{"compound": "LiBC", "space_group": "P6₃/mmc, hexagonal", "system": "(112̄0)-oriented surface, 6.9 Å film", "method": "GGA-PBE", "calculated energy gap [eV]": 1.08}
{"compound": "cubic Laves phase NbCo₂", "system": "V_Co⁰ center, 24-atom cell, Nb-rich", "method": "GGA-PBE", "formation enthalpy [eV]": 1.82}
{"compound": "Na₅InSe₄", "space_group": "P2₁/m, monoclinic", "method": "GGA-PBEsol", "average bond length from Se to its 6 closest atoms [Å]": 2.895}
{"compound": "2H-SiC", "system": "(101̄0)-oriented surface, 13.4 Å film, hydrogen-capped", "method": "r²SCAN", "E_vac − E_VBM [eV]": 5.13}
{"compound": "M'-type YTaO₄", "system": "V_O⁰ center (4-fold site), 24-atom cell", "method": "HSE06@PBE", "calculated largest gap near EF [eV]": 3.135, "calculated highest occupied to lowest unoccupied eigenvalue gap [eV]": 2.135, "lab value": "YTaO4 (P2/c): optical gap = 5.1 eV (at an unstated temperature, from absorption and luminescence, on a powder)"}
{"compound": "CuPt-ordered Ga₀.₅Al₀.₅As", "space_group": "R3m, rhombohedral", "system": "(112̄0)-oriented surface, 8.0 Å film", "method": "GGA-PBEsol", "conduction band minimum below the vacuum level [eV]": 4.21}
{"compound": "Ge-I", "method": "RPBE", "remark": "doubtful", "N(E) within ~0.2 eV of EF [states/eV per atom]": 0.031}
{"compound": "ScNbO₄", "space_group": "Cmmm, orthorhombic", "method": "B3LYP", "calculated energy gap [eV]": 3.87, "lab value": "ScNbO4 (monoclinic wolframite-type, P2/c): band gap = 4.8 eV (powder, UV-vis diffuse reflectance)"}
{"compound": "valentinite (Sb₂O₃)", "method": "MACE-MPA-0 (machine-learned potential)", "volume [Å^3/atom]": 18.8, "lab value": "volume = 16.50 Å³/atom (diffraction)"}
{"compound": "B₆C₃SeS₂", "system": "Se_S⁰ center in a sheet, 36-atom cell", "method": "SCAN", "remark": "doubtful", "conduction band minimum below the vacuum level [eV]": 3.35}
{"compound": "Bi₂Sb₂S₃Se₃", "space_group": "Cm, monoclinic", "system": "As_Se center (site 1 of 3), 1 in 9", "method": "vdW-DF-cx", "remark": "doubtful: it includes the strain energy of another functional's geometry", "substitution energy [eV]": 1.33}
{"compound": "NiAs-type PtBi", "space_group": "P63/mmc", "system": "(10-10) surface, 7.6 Å film", "method": "GGA-PBEsol", "N(E) within ~0.2 eV of EF [states/eV per atom]": 0.753}
{"compound": "CdI2-type MgI₂", "system": "2D form, 4 layers", "method": "PBE+D3", "calculated energy gap [eV]": 3.61}
{"compound": "Ca₂CuO₂Cl₂", "space_group": "I4/mmm, tetragonal", "system": "(100)-oriented surface, 9.6 Å film", "method": "r²SCAN", "remark": "doubtful: it includes the strain energy of another functional's geometry", "surface energy σ [J/m^2]": 0.94}
{"compound": "AgInS₂", "space_group": "Pna2₁, orthorhombic", "system": "(010)-oriented surface, 8.2 Å film", "method": "PW91", "conduction band minimum below the vacuum level [eV]": 4.59}
{"compound": "Ge₂SiN₄", "space_group": "R3m, rhombohedral", "system": "Si_Ge⁰ center (4-fold site), 28-atom cell", "method": "GGA-PBEsol", "mean outward relaxation of the nearest neighbours around the defect [Å]": -0.067, "maximum host-atom displacement [Å]": 0.076}
{"compound": "MoRu", "space_group": "P6̄m2, hexagonal", "system": "V_Ru⁰ center, under +1.2% of biaxial strain in the (0001) plane, 36-atom cell", "method": "GGA-PBEsol", "mean outward relaxation of the nearest neighbours around the defect [Å]": -0.005, "maximum host-atom displacement [Å]": 0.058}
{"compound": "ordered InTe₀.₅Se₀.₅", "space_group": "R3m, rhombohedral", "system": "2D form, 2 layers", "method": "PBE+D4", "remark": "doubtful", "E_vac − E_VBM [eV]": 5.06}
{"compound": "HfZrV₂S₈", "space_group": "P1, triclinic", "method": "MACE-MPA-0 (machine-learned potential)", "G_Hill [GPa]": 30.96, "Young's modulus (Voigt–Reuss–Hill average) [GPa]": 83.18, "maximum zone-centre phonon frequency ω_max of the modelled cell [1/cm]": 326.5, "enthalpy of mixing ΔH_mix from the Pc end members HfVS₄ and ZrVS₄ [meV atom⁻¹]": 0.252, "polycrystalline Poisson's ratio ν (Hill average)": 0.343, "longitudinal wave velocity of the polycrystalline aggregate [km s⁻¹]": 5.197}
{"compound": "Au₂InGa₂", "space_group": "P6₃/mmc, hexagonal", "system": "(0001)-oriented surface, 6.6 Å film", "method": "GGA-PBE", "average distance from each atom to its closest neighbor [Å]": 2.634, "geometric slab thickness excluding atomic radii [Å]": 4.309, "minimum interatomic distance [Å]": 2.567}
{"compound": "BiSbSeTe₂", "space_group": "R3m, rhombohedral", "method": "PET-OMat-S+D3(BJ) (machine-learned potential)", "lowest zone-center optical phonon frequency (negative if imaginary) [1/cm]": 46.09}
{"compound": "AuCu3-type LaBi₃", "system": "(111)-oriented surface, 11.6 Å film", "method": "GGA-PBE", "surface energy σ [J/m^2]": 0.42}
{"compound": "AlSb", "space_group": "F-43m", "system": "neutral Al-on-Sb antisite, 32-atom cell", "method": "HSE06+D3(BJ)", "remark": "doubtful", "total spin magnetic moment of the cell [Bohr magnetons]": 2}
{"compound": "GaSb", "system": "(110) film, about 9 Å thick", "method": "PBEsol+D3", "conduction band minimum below the vacuum level [eV]": 3.85}
{"compound": "CuPt-ordered GaP₀.₅As₀.₅", "system": "(112̄0)-oriented surface, 4.0 Å film", "method": "GGA-PBE", "average distance from each atom to its closest neighbor [Å]": 2.351, "geometric slab thickness excluding atomic radii [Å]": 2.613, "minimum interatomic distance [Å]": 2.313}
{"compound": "NaLi₂Bi₃S₆", "space_group": "C2/m, monoclinic", "method": "GGA-PBE", "average bond length from Na to its 6 closest atoms [Å]": 2.868, "average bond length from Li to its 6 closest atoms [Å]": 2.794}
{"compound": "PbSbAsO₆", "space_group": "P312, trigonal", "method": "GGA-PBE", "longitudinal wave velocity of the polycrystalline aggregate [km s⁻¹]": 5.066, "vt (polycrystal) [km s⁻¹]": 2.707, "Debye temperature ΘD from the average sound velocity [K]": 371.4}
{"compound": "HfO2", "space_group": "P42/nmc", "system": "(100) surface, 5.4 Å film", "method": "PW91", "E_vac − E_VBM [eV]": 4.62}
{"compound": "IrFe₂Ni", "space_group": "P4/mmm, tetragonal", "method": "r²SCAN", "highest spin magnetic moment among all atomic sites [Bohr magnetons]": 3.141}
{"compound": "GaAl₃N₃P", "space_group": "P3m1, trigonal", "method": "PET-OMAD-S (machine-learned potential)", "G_Hill [GPa]": 72.28, "Young's modulus (Voigt–Reuss–Hill average) [GPa]": 186.2, "stiffness matrix element C11 [GPa]": 233.0, "stiffness matrix element C12 [GPa]": 101.8, "stiffness matrix element C13 [GPa]": 89.76, "stiffness matrix element C33 [GPa]": 296.0}
{"compound": "cuprite-type Ag₂O", "system": "F_O center, 1 in 8", "method": "PBE+D3(BJ)", "remark": "doubtful: it includes the strain energy of another functional's geometry", "substitution energy [eV]": -0.16}
{"compound": "ordered W₀.₇₅Mo₀.₂₅Si₂", "space_group": "Immm, orthorhombic", "system": "(010)-oriented surface, 11.8 Å film", "method": "r²SCAN", "N(E) within ~0.2 eV of EF [states/eV per atom]": 0.331}